Simulation summary

## titanium tin oxide (TiSn2O6) (C2, #5)
DFT (PBEsol) results
remark: without LO-TO splitting
maximum zone-center phonon frequency (no LO-TO splitting): 823 cm-1

## BaSrZr2O6 (Pmm2)
MACE-MPA-0 (machine-learned potential) results
lowest zone-center optical phonon frequency (negative if imaginary): 54.45 cm-1

## HfSSe (C2/m, #12), under 3 GPa pressure
PBE+D3(BJ) results
remark: without LO-TO splitting
maximum zone-center phonon frequency (no LO-TO splitting): 319 cm-1

## LiOH (R3m, #160)
PBE+D3 results
enthalpy of formation: -1.54 eV/atom
lab value: LiOH (tetragonal, P4/nmm): formation enthalpy = -484.9 kJ/mol (298 K)

## B4 MgO, +3.6% shear deformation between [1-100] and [0001]
r2SCAN+D4 results
average electron effective mass: 0.37 m₀

## alpha-NaAlO2 (R-3m, #166), biaxially strained by -1.2% in the (0001) plane
GW (G₀W₀@PBEsol) results
calculated direct gap E_g,dir: 7.529 eV

## Na3Ag2V2F13 (C2/m)
DFT (r2SCAN) results
net spin moment: 0.10 μB per atom

## barium tin titanium oxide (Ba2SnTiO6) (P4/mmm, #123)
DFT (PBEsol) results
atomic volume: 13.3 Å^3/atom

## zirconium chloride (ZrCl), sheet, in-plane strain: +1.6%, biaxial
DFT (PBE) results
calculated bandgap: 0.00 eV

## vacancy-ordered double perovskite Cs2TeI6, +1.2% shear deformation between [110] and [001]
PET-OMat-S (machine-learned potential) results
elastic strain energy: 0.150 meV per atom
shear stress: 0.079 GPa

## lead zinc selenide (PbZnSe2) (P3m1, #156)
HSE06@PBE results
calculated direct gap E_g,dir: 1.882 eV

## potassium aluminum tin oxide (KAlSn2O6) (P4/mmm, #123)
MACE-MPA-0 (machine-learned potential) results
remark: without LO-TO splitting
maximum zone-center phonon frequency (no LO-TO splitting): 810 cm-1

## ordered Cd0.4Zn0.6S (R3m, #160), +3.6% (0001) biaxial strain, out-of-plane dimension fixed
DFT (PBE) results
hole effective mass (harmonic mean over directions): 0.351 m₀
elastic strain energy: 23.18 meV per atom
average of the two in-plane principal stresses (tension taken as positive): 4.208 GPa

## lanthanum aluminum boride (La3AlB) (Pm-3m, #221)
DFT (PBE) results
atomic volume: 29.7 Å^3/atom

## Li2SrGeS4 (I-42m), +1.6% biaxial strain in the (001) plane, other dimensions held
DFT (PBE) results
average electron effective mass: 0.44 m₀

## ordered In0.75Ga0.25Sb0.25As0.75 (Pmm2, #25), biaxially strained by +2% in the (001) plane
DFT (r2SCAN) results
elastic strain energy: 5.443 meV per atom
average of the two in-plane principal stresses (tension taken as positive): 1.478 GPa

## AgCrP2Se6, sheet
WC results
net spin moment: 0.30 μB per atom

## vanadium cobalt nickel silicide (V3Co4NiSi4) (Pm, #6), biaxially strained by -2.4% in the (001) plane
WC results
mean density of states in a window of roughly ±0.4 eV centred on E_F: 0.915 states/eV per atom
electron spin polarization in an energy window around E_F: 4.46 %
maximum atom-resolved spin moment: 0.782 μB

## HgSO4 (F-43m, #216)
PBEsol+U results
atomic volume: 24.8 Å^3/atom
lab value: HgSO4 (Pmn21): volume = 12.59 Å³/atom (diffraction)

## Ge4S4SeTe3 (R3m)
DFT (PBEsol) results
atomic volume: 23.3 Å^3/atom

## ZnNi2O4 (I41/a)
DFT-LDA results
net spin moment: 0.28 μB per atom

## alpha-Sc, under 1.5 GPa pressure
DFT (PBEsol) results
cell parameter a: 3.251 Å
unit cell dimension c: 5.036 Å
mass density: 3.239 g cm⁻³
average distance from each atom to its closest neighbor: 3.141 Å
smallest first-neighbour distance of scandium: 3.141 Å
maximum distance from Sc to its first-shell neighbors: 3.251 Å
lab value: Sc (hcp (A3), P63/mmc) at ambient pressure: a = 3.31, c = 5.25 Å; Sc (hexagonal close packed, P63/mmc) at ambient pressure: density = 2.989 g/cm³ (298 K)

## intermetallic ZnBi (Pbca, #61), biaxially strained by +4.5% in the (001) plane
DFT (r2SCAN) results
mean density of states in a window of roughly ±0.4 eV centred on E_F: 0.133 states/eV per atom

## manganese cobalt nickel silicide (Mn3Co2NiSi6) (Cmmm, #65)
MACE-MPA-0 (machine-learned potential) results
Voigt–Reuss–Hill shear modulus: 77.08 GPa
Hill-averaged Young's modulus: 197.5 GPa
Poisson's ratio (Voigt–Reuss–Hill average): 0.281
polycrystalline longitudinal elastic wave velocity v_l: 6.887 km/s
v_t (polycrystal): 3.800 km/s
Debye temperature from elastic constants: 533.2 K